| compound | space group | system | theory | maximum atom-resolved spin moment [μB] | measured |
|---|---|---|---|---|---|
| Cu2VOF4 | Cmcm | - | r²SCAN | 1.910 | - |
| EuTiO3 | I4/mcm | - | LDA | 6.454 | - |
| Cu2CoF6 | P-3m1, trigonal | - | PBE+U | 2.850 | - |
| CrPS4 | - | nanosheet | PBEsol | 2.608 | - |
| NdSe | Fm-3m | on the lattice of NdTe | HSE06 | 3.377 | unstrained NdSe (cubic, Fm-3m): ordered moment 1.57 μB (for Nd, 4.2 K) |
| EuAl2Si2 | P-3m1, trigonal | +1.5% uniaxial strain along [0001] | LDA | 6.998 | - |
| La2Mn2O7 | Fd-3m, cubic | - | HSE03 | 2.745 | - |
| Ca4Mn5Ge6 | Cmc2_1, orthorhombic | - | PBE | 3.530 | - |
| RbKVO3 | Cmcm | - | PBE+U | 1.070 | - |
| CuNiRh2F12 | P-1, triclinic | - | PBE | 1.723 | - |
| NiBr2 | P-3m1 | started as C2/m | rev-vdW-DF2 | 1.346 | NiBr2 (R-3m): ordered moment 2 μB (for Ni) |
| SrFe2ZrO6 | P4/mmm | - | HSE06 | 3.936 | - |
| Sr3ScCrO6 | R-3c | - | PBE+U | 2.880 | - |
| CuMnSb | I-4m2 | +2% biaxial strain in the (100) plane, other dimensions held | rev-vdW-DF2 | 3.933 | unstrained CuMnSb (cubic, F-43m): ordered moment 3.9 μB (for Mn, 4.2 K) |
| CdCoO2 | Pmc21 | spins alternating (001) planes | PBE+U | 2.552 | - |
| PbNiCl4 | C2/m, monoclinic | - | PBE | 1.476 | - |